Calculated properties

We ran DFT-r2SCAN on Sn₂TiC₃ (P6₃mc) and found that its directional harmonic mean hole mass ⟨1/mh*⟩⁻¹ is 0.487 m0.

We ran DFT-PBEsol on CoPt2Al4 (R-3m) (+2.4% biaxial strain in the (0001) plane, other dimensions held) and found that its mean density of states in a window of roughly ±0.2 eV centred on EF is 0.205 states/eV per atom, its strain energy is 19.94 meV per atom and its ⟨σ∥⟩ (tension positive) is 8.661 GPa.

When Na₂GeN₂ (I4/mmm) is calculated with DFT (LDA), the average electron effective mass is 0.28 m0.

We ran vdW-DF3-opt2 on ZnAsP (I2₁2₁2₁) and found that its average electron effective mass is 0.21 m0.

We ran SCAN+rVV10 on ordered Ba₀.₅Ca₀.₅S (P6₃/mmc) and found that its mean atomic volume is 27.2 Å^3/atom.

We ran DD-RSH-CAM on Zr₃SeS₅ (R3) (-1% isotropic strain within the (0001) plane) and found that its calculated Eg is 1.70 eV.

When Tl₃KBr₄ (Pm3̄m) is calculated with DFT-r2SCAN, the average electron effective mass is 0.32 m0.

We ran DFT-HSE06 on Si4GeSn3 (P2) (+1.2% uniaxial strain along [001]) (remark: doubtful) and found that its calculated Eg is 0.25 eV.

We ran DFT-r2SCAN on ordered In₀.₅Ga₀.₅P₀.₅As₀.₅ (P3m1) (+0.8% isotropic strain within the (101̄0) plane) (remark: without LO-TO splitting) and found that its ω_max(Γ) is 356 1/cm.

When Hg₃SeTe₂ (I4̄m2) (-2.25% uniaxial deformation along [100]) is calculated with DFT-r2SCAN, the mean atomic volume is 33.3 Å^3/atom.

We ran DFT-PBEsol on Sn₅SrTe₆ (C2/m) and found that its B0 is 44 GPa.

We ran PET-MAD-S 1.6 (machine-learned potential) on AuRb₂Br (Fm3̄m) (using the Cs₂AuBr cell parameters) and found that its wavenumber of the lowest-lying optical phonon at the Brillouin zone centre (negative if imaginary) is 45.83 1/cm.

When PtZn (P4/nmm) is calculated with optB88-vdW, the calculated Eg is 0.00 eV.

We ran vdW-DF2 on CsKLi2Te2 (P4mm) and found that its mean atomic volume is 35.4 Å^3/atom.

We ran LAK on CoNb₂ (I4/mmm) and found that its net magnetic moment μ is 0.50 Bohr magnetons per atom.

We ran DFT-r2SCAN on TiLaC (Pmmn) and found that its mean density of states in a window of roughly ±0.2 eV centred on EF is 0.997 states/eV per atom and its orientationally averaged ρλ figure of merit is 15.61 10⁻¹⁶ Ω m².

We ran DFT-HSE06 on ordered Mg₀.₂₅Zn₀.₇₅S₀.₅Se₀.₅ (Pm) and found that its enthalpy of formation is -1.03 eV atom⁻¹.

When Sn₂Cs₂O₃ (R3̄m) is calculated with r²SCAN+rVV10, the enthalpy of formation is -1.62 eV atom⁻¹.

We ran DFT (LDA) on PtS (P42/m) (-0.75% biaxial strain in the (001) plane) (remark: doubtful: the gap is so narrow that the bands may be crossed or inverted) and found that its calculated Eg (direct) is 0.205 eV. In the lab, unstrained PtS (P42/mmc) shows an optical gap of 1.4 eV (at an unstated temperature, by diffuse reflectance).

We ran DFT (LDA) on chromium(II) sulfide (P6₃/mmc) (using the CrSe cell parameters) and found that its net magnetic moment μ is 1.48 Bohr magnetons per atom.

When BaBiSbO6 (P312) is calculated with DFT-HSE06 (remark: doubtful: it includes the strain energy of another functional's geometry), the ΔE_mix vs. P3̄1m BaSb₂O₆ and P3̄1m BaBi₂O₆ is 3.612 meV per atom.

We ran DFT-HSE06 on GaPd₂Sr (R3̄m) and found that its calculated Eg is 0.00 eV.

When SnInSb (P6₃mc) (+2.4% uniaxial deformation along [0001]) is calculated with DFT-PBEsol, the mean density of states in a window of roughly ±0.2 eV centred on EF is 0.450 states/eV per atom, the strain energy is 1.983 meV per atom and the applied uniaxial stress (σ > 0 for tension) is 1.006 GPa.

When Sr2Bi2O7 (Imma) is calculated with DFT (LDA) (remark: doubtful: it includes the strain energy of another functional's geometry), the enthalpy of formation is -2.07 eV atom⁻¹.

When HfSnS2Se2 (P-3m1) is calculated with HSE12, the calculated Eg is 1.08 eV.

When potassium hexafluoroplatinate(V) (R3̄) is calculated with DFT-PBEsol, the wavenumber of the lowest-lying optical phonon at the Brillouin zone centre (negative if imaginary) is 52.85 1/cm.

When RuAs₄ (P1̄) is calculated with mBEEF, the directional harmonic mean hole mass ⟨1/mh*⟩⁻¹ is 0.487 m0.

When NbCrSr₂O₆ (C2/m) (under an applied pressure of 2 GPa) is calculated with MACE-MPA-0 (machine-learned potential) (remark: not the ground state; without LO-TO splitting), the ω_max(Γ) is 803 1/cm.

When ordered Mg₀.₂₅Cd₀.₂₅Zn₀.₅S₀.₇₅Se₀.₂₅ (Cm) is calculated with DFT (LDA), the polycrystalline longitudinal elastic wave velocity vl is 4.909 km s⁻¹, the aggregate shear-wave velocity VS is 2.389 km s⁻¹ and the Debye characteristic temperature from elastic data is 287.9 K.

We ran DFT-HSE06 on Li₂SOH₂ (Pmn2₁) (remark: without LO-TO splitting) and found that its ω_max(Γ) is 3785 1/cm.

We ran OFR2 on FeVSb (P6₃/mmc) (remark: doubtful) and found that its enthalpy of formation is 0.09 eV atom⁻¹.

We ran DFT-PBEsol on Bi₃Al₅Se₃ (Pmm2) and found that its VRH shear modulus G is 15.75 GPa, its Young's modulus E in the Hill approximation is 40.13 GPa, its highest zone-center phonon frequency of the computed cell is 398.2 1/cm, its ν_VRH is 0.274, its polycrystalline longitudinal elastic wave velocity vl is 3.157 km s⁻¹ and its aggregate shear-wave velocity VS is 1.762 km s⁻¹.